When Nb3TiC2Sn2 (P3m1) is calculated with r2SCAN, the lattice constant a is 3.248 Å, the lattice constant c is 13.73 Å, the density is 7.785 g/cm³ and the mean distance to the nearest neighbour is 2.378 Å.
We ran r²SCAN+rVV10 on α-GeSe (Pnma) (-0.75% uniaxial strain along [010]) and found that its lattice constant a is 11.01 Å, its lattice constant b is 3.775 Å, its lattice constant c is 4.569 Å, its density is 5.303 g/cm³, its mean distance to the nearest neighbour is 2.556 Å and its shortest distance from Se to its first shell of neighbours is 2.556 Å. When GeSe (Pnma) is measured, a = 10.818, b = 3.833, c = 4.388 Å (powder XRD, on the paper's own axes). When unstrained GeSe (orthorhombic, Pnma) is measured, the density is 5.6 g/cm³ (298 K).
When N (Immm) (at 6 GPa) is calculated with HSE06+D3, the lattice constant a is 3.165 Å, the lattice constant b is 4.150 Å, the density is 1.683 g/cm³, the mean distance to the nearest neighbour is 1.100 Å, the shortest distance from N to its first shell of neighbours is 1.100 Å and the longest distance from N to its first shell of neighbours is 1.100 Å. As measured, N2 (solid) at ambient pressure has a density of 1.03 g/cm³.
We ran PBEsol on CuCr2S4 (I41/amd) (-2% biaxial strain in the (001) plane) and found that its lattice constant a is 6.850 Å, its lattice constant c is 9.488 Å, its density is 4.417 g/cm³, its mean distance to the nearest neighbour is 2.242 Å, its shortest distance from S to its first shell of neighbours is 2.206 Å and its longest distance from S to its first shell of neighbours is 2.352 Å.
When CoPtNi2 (I-4m2) is calculated with r2SCAN, the lattice constant a is 3.635 Å, the lattice constant c is 7.241 Å, the density is 12.89 g/cm³ and the mean distance to the nearest neighbour is 2.565 Å.
We ran r2SCAN on ordered Zr0.25Ti1.75N (Amm2) and found that its lattice constant a is 6.129 Å, its lattice constant b is 7.002 Å, its lattice constant c is 7.169 Å, its density is 5.206 g/cm³, its mean distance to the nearest neighbour is 2.075 Å and its shortest distance from N to its first shell of neighbours is 2.047 Å.
When Ag4SiGeS6 (Cm) (at 8 GPa) is calculated with r2SCAN, the lattice constant a is 7.102 Å, the lattice constant b is 10.77 Å, the lattice constant c is 5.939 Å, the density is 5.301 g/cm³, the mean distance to the nearest neighbour is 2.210 Å and the shortest distance from Ag to its first shell of neighbours is 2.396 Å.
We ran HSE06 on Al5P2AsSb2 (Imm2) and found that its lattice constant a is 4.089 Å, its lattice constant b is 4.090 Å, its lattice constant c is 28.96 Å, its density is 3.532 g/cm³, its mean distance to the nearest neighbour is 2.470 Å and its shortest distance from Sb to its first shell of neighbours is 2.612 Å.
We ran HSE06+D3 on C18H12N4 (P-1) (-1.5% biaxial strain in the (001) plane) and found that its lattice constant a is 6.318 Å, its lattice constant b is 7.377 Å, its lattice constant c is 8.287 Å, its density is 1.294 g/cm³, its mean distance to the nearest neighbour is 1.139 Å and its shortest distance from H to its first shell of neighbours is 1.081 Å. As measured, C18H12N4 (P-1) has a = 6.389, b = 7.608, c = 8.311 Å (single crystal, 295 K, single-crystal X-ray diffraction, on the paper's own axes).
We ran r2SCAN on BaSrTl2I6 (R3) (+1.5% uniaxial strain along [0001]) and found that its lattice constant a is 8.700 Å, its lattice constant c is 23.09 Å, its density is 4.592 g/cm³, its mean distance to the nearest neighbour is 3.357 Å, its shortest distance from Tl to its first shell of neighbours is 3.502 Å and its longest distance from Tl to its first shell of neighbours is 3.556 Å.
When Hf2NbWC4 (C2/m) is calculated with r2SCAN, the lattice constant a is 10.64 Å, the lattice constant b is 3.185 Å, the lattice constant c is 5.514 Å, the density is 12.30 g/cm³, the mean distance to the nearest neighbour is 2.235 Å and the β of the conventional cell is 99.92 °.
When IrBiS (P213) is calculated with HSE06, the lattice constant a is 6.145 Å, the density is 12.40 g/cm³, the mean distance to the nearest neighbour is 2.503 Å, the shortest distance from S to its first shell of neighbours is 2.448 Å and the longest distance from S to its first shell of neighbours is 2.612 Å. Measurements on it find a = 6.143 Å and a density of 12.41 g/cm³ (pyrite type, 298 K, ordered, X-ray density).
We ran r2SCAN on LuBiO2 (R-3m) (-1.5% uniaxial strain along [0001]) and found that its lattice constant a is 3.448 Å, its lattice constant c is 20.41 Å, its density is 9.862 g/cm³, its mean distance to the nearest neighbour is 2.275 Å, its shortest distance from O to its first shell of neighbours is 2.246 Å and its longest distance from O to its first shell of neighbours is 2.362 Å.
When Cd2Hg2STe3 (P3m1) is calculated with r2SCAN, the lattice constant a is 4.532 Å, the lattice constant c is 14.81 Å, the density is 6.560 g/cm³ and the mean distance to the nearest neighbour is 2.732 Å.
We ran r2SCAN on AuSbAs (P213) (at 1 GPa) and found that its lattice constant a is 6.471 Å, its density is 9.648 g/cm³ and its mean distance to the nearest neighbour is 2.643 Å.
When CsCd4Bi3 (P4/mmm) (+1.2% uniaxial strain along [110]) is calculated with r2SCAN, the lattice constant a is 4.861 Å, the lattice constant c is 11.65 Å, the density is 7.297 g/cm³, the mean distance to the nearest neighbour is 3.120 Å, the shortest distance from Cd to its first shell of neighbours is 2.967 Å and the longest distance from Cd to its first shell of neighbours is 3.847 Å.